First-principles data

Calculations on LaNiGe (I4$_1$md) with DFT-PBEsol yield a heat of formation of -0.74 eV/atom.
Calculations on Ca2MnO3 (Immm) (on the lattice of Ca2CuO3) with PBEsol+SOC yield a calculated electronic band gap of 0.00 eV.
Calculations on LiGaTe$_2$ (P$\bar{4}$m2) with DFT (r2SCAN) yield a V/N of 29.7 Å3/atom.
Calculations on CuAl2AsS2 (I-4m2) with r2SCAN+D3(BJ)+SOC yield a m$_h$* (harmonic average over directions) of 0.583 mₑ.
Calculations on Na$_2$CdPb (F$\bar{4}$3m) with PET-OMAD-S (machine-learned potential) yield a Hill shear modulus of 10.59 GPa, an E$_{VRH}$ of 27.95 GPa, an elastic stiffness constant C$_{11}$ of 31.32 GPa, an elastic stiffness constant C$_{12}$ of 23.02 GPa, an elastic stiffness constant C$_{44}$ of 19.44 GPa and a ν (Hill average) of 0.319.
With DFT (r2SCAN), we obtain for MgCdZn2Te4 (I-42m) a m$_h$* (harmonic average over directions) of 0.301 mₑ.
Calculations on TaNb$_3$AsN$_3$ (Pmm2) with OFR2 yield a heat of formation of -0.97 eV/atom.
With PET-OMat-S (machine-learned potential), we obtain for InPdAu$_6$ (I4/mmm) an elastic stiffness constant C$_{44}$ of 19.38 GPa, a ν (Hill average) of 0.436, an aggregate compressional wave velocity V$_P$ of 3.021 km/s, a v$_t$ (polycrystal) of 1.019 km/s and a θ$_D$^el of 131.7 K.
Calculations on Cu$_6$Zn$_2$N (Fm$\bar{3}$m) with hybrid DFT (HSE06) yield an average DOS within approximately ±0.2 eV of the Fermi level of 0.285 states/eV per atom.
With DFT-PBEsol, we obtain for Zn2OS (I-42d) a m$_h$* (harmonic average over directions) of 0.429 mₑ, a Hill shear modulus of 36.41 GPa, an E$_{VRH}$ of 98.19 GPa, an elastic stiffness constant C$_{11}$ of 132.5 GPa and an elastic stiffness constant C$_{12}$ of 93.24 GPa.
Calculations on Ti2GaN (R-3m) (+2.25% shear strain between [1-100] and [0001]) with r2SCAN+rVV10 yield an average DOS within approximately ±0.2 eV of the Fermi level of 0.399 states/eV per atom, a mean carrier speed at the Fermi energy of 3.604 10⁵ m/s, a ΔE vs. the undeformed cell of 2.182 meV per atom and a tangential stress of 2.470 GPa.
With DFT (r2SCAN), we obtain for Cu$_3$Sc$_3$SeS$_5$ (P31m) a heat of formation of -1.26 eV/atom.
Calculations on HfPtAuCu (I-4m2) with DFT-PBEsol yield a bulk resistivity × MFP, directional mean of 26.43 10⁻¹⁶ Ω m², an in-plane ρλ product of 21.38 10⁻¹⁶ Ω m², a ρ$_{0λ}$ along c of 50.12 10⁻¹⁶ Ω m², a ν (Hill average) of 0.389, an aggregate compressional wave velocity V$_P$ of 3.906 km/s and a v$_t$ (polycrystal) of 1.663 km/s.
Calculations on Cs3FBr2 (P-3m1) with TASK (remark: doubtful) yield a m$_h$* (harmonic average over directions) of 3.107 mₑ.
With HSE06+BSE, we obtain for Ba$_2$LaSbO$_6$ (C2/m) (remark: doubtful) an E$_B$ of the lowest-lying direct exciton of 0.772 eV and a refractive index at 589 nm including excitonic effects of 2.027.
Calculations on ordered SnMoS$_{0.5}$Se$_{3.5}$ (P3m1) with r2SCAN+SOC yield an average DOS within approximately ±0.4 eV of the Fermi level of 0.216 states/eV per atom.
With DFT (r2SCAN), we obtain for Mg2AgGaSe4 (I-42m) (+1.12% shear strain between [100] and [001]) a calculated smallest valence-to-conduction band gap at the same k-point of 1.992 eV.
Calculations on antiperovskite Mn3ZnN (Pm-3m) with PET-OMat-S (machine-learned potential) yield a V/N of 11.0 Å3/atom. In the lab, Mn3ZnN (Pm-3m) shows a volume of 11.88 Å³/atom (diffraction).
With hybrid DFT (HSE06), we obtain for CdP$_4$ (P2$_1$/c) (on the lattice of MgP4) a calculated smallest valence-to-conduction band gap at the same k-point of 1.043 eV. When unstrained CdP4 (monoclinic, P21/c) is measured, the band gap is 1.0 eV.
Calculations on GeZr$_4$S$_3$Se$_7$ (P3m1) with HSE12s yield a calculated smallest valence-to-conduction band gap at the same k-point of 1.111 eV.
With PBEsol+D3(BJ), we obtain for InGaAlAs$_3$ (P3m1) a bulk modulus B$_0$ of 71 GPa.
Calculations on InAlSe2Te (Cm) with r2SCAN+D3(BJ) yield an average DOS within approximately ±0.2 eV of the Fermi level of 0.044 states/eV per atom.
With DFT (r2SCAN), we obtain for NiInCu2 (I-4m2) a mass density of 9.353 g/cm3, an avg. NN distance r$_{NN}$ of 2.631 Å, an a of 3.868 Å, a unit-cell parameter c of 7.135 Å and an average distance from the In site to its 12 nearest neighbors of 2.666 Å.
Calculations on MgCdSSe (P3m1) with DFT (r2SCAN) yield a frequency of the lowest Γ-point optical mode (negative values denote imaginary frequencies) of 59.07 cm^-1, an average lattice thermal conductivity at 300 K of 9.947 W/m-K, a lattice contribution to the thermal conductivity normal to the c axis at 300 K of 11.09 W/m-K, a lattice thermal conductivity κ$_L$ along c at 300 K of 7.667 W/m-K and a mean κ$_{lat}$ of the monoisotopic crystal at T = 300 K of 10.30 W/m-K.